DFT results

1. RhCo6 (space group I4/mmm): r²SCAN DOS within ~0.4 eV of EF 0.821 states/eV per atom, spin polarisation near the Fermi level -62.36 %, largest single-site spin moment (m_max) 1.950 μ_B
2. MgYCu2 (space group Fm-3m), Ti substituting for Y, 1 in 8: r²SCAN substitution energy E_sub 0.31 eV
3. Ge2NpPd2(1 0 0) surface (space group I4/mmm), thickness t = 8.2 Å: PBEsol surface energy 1.53 J/m^2
4. Hf2SSe5Sn (space group P3m1): DD-r²SCANH calculated maximum bandgap in the neighbourhood of the Fermi energy 1.297 eV, calculated energy gap between occupied and unoccupied states 1.297 eV
5. AlAs5In6Sb2 (space group P1), neutral In_Sb (next to 1 Al and 3 In), 28 atoms per supercell, pure elements as reference: SG4 (remark: doubtful: it includes the strain energy of another functional's geometry) E_f 1.58 eV
6. As2BiPt2Sb (space group P2_1): PBEsol atomic volume 20.7 A^3/atom
7. BaN2Zr(1 0 0) surface (space group P4/nmm), thickness t = 8.3 Å: HSE12s calculated bandgap energy 2.08 eV; vs experimental value: bulk BaN2Zr (P4/nmm): band gap 1.97 eV (polycrystal, optical absorption edge)
8. NTaW (space group P31m): PBEsol (remark: without LO-TO splitting) highest-frequency Γ mode without LO–TO splitting 670 1/cm